Simulation summary

- LiTaS3 [Pnma], +3% biaxial strain in the (010) plane: GW (G0W0@r2SCAN) calculated minimum direct band gap 2.026 eV
- C₂₈F₁₄O₆ [P2₁/c, monoclinic]: rVV10 calculated minimum direct band gap 0.897 eV
- PbCd2Se2Te [P3m1], on the lattice of PbSn2Se2Te: HSE06 calculated minimum direct band gap 0.880 eV
- Ga₂In₃As₂Sb₃ [C2, monoclinic]: TASK calculated minimum direct band gap 0.500 eV
- YSc3BN5 [Imm2]: BEEF-vdW calculated minimum direct band gap 0.311 eV
- Al2Ti2O7 [C2/c]: HSE06 calculated minimum direct band gap 5.439 eV
- β-Li3TaO4 [C2/c]: PBE0 calculated minimum direct band gap 6.980 eV; vs observed: smallest direct gap = 4.85 eV (diffuse reflectance)
- Cu₂SiSe₃ [Cc, monoclinic], biaxially strained by +1.5% in the (010) plane: AM05 calculated minimum direct band gap 0.343 eV
- rhombohedral bismuth ferrite [R3c, rhombohedral], +3.6% [0001]/[112̄0] shear strain: LC-ωPBE calculated minimum direct band gap 8.589 eV, max. atomic spin moment ms 4.073 μB; vs observed: unstrained BiFeO3 (R3c): ordered moment = 3.8 μB (for Fe, approximate)
- CHI₃ [P6₃, hexagonal], at 3 gigapascals: rVV10 calculated minimum direct band gap 1.659 eV
- ZrNa₂SeO₆ [R3̄, rhombohedral]: HSE06 calculated minimum direct band gap 3.864 eV
- zinc silicate-II: r2SCANh calculated minimum direct band gap 4.375 eV; vs observed: Zn2SiO4 (willemite, R-3): band gap = 5.4 eV